First-principles data

| Compound | Symmetry | Method | Average volume per atom [Å^3/atom] | expt. |
|---|---|---|---|---|
| CdMg5SSe2Te3 | No. 8 | PET-OMAD-S (machine-learned potential) | 29 | - |
| VScAs2Br2 | No. 6 | PBE+D3(BJ) | 23 | - |
| In2HgSe4 | No. 5 | PBEsol | 28 | In2HgSe4 (I-4): volume = 28.00 Å³/atom (diffraction) |
| Al2ScGaIn2N6 | No. 8 | PET-OMAD-S (machine-learned potential) | 13 | - |
| B2PN | No. 115 | PBEsol | 9 | - |
| Ta4CN | No. 11 | r²SCAN | 14 | - |
| MoWS2Se2 | No. 8 | PET-MAD-S 1.6+D3(BJ) (machine-learned potential) | 19 | - |
| Ag | No. 166 | r²SCAN | 17 | Ag (Fm-3m): volume = 17.05 Å³/atom (293 K, diffraction) |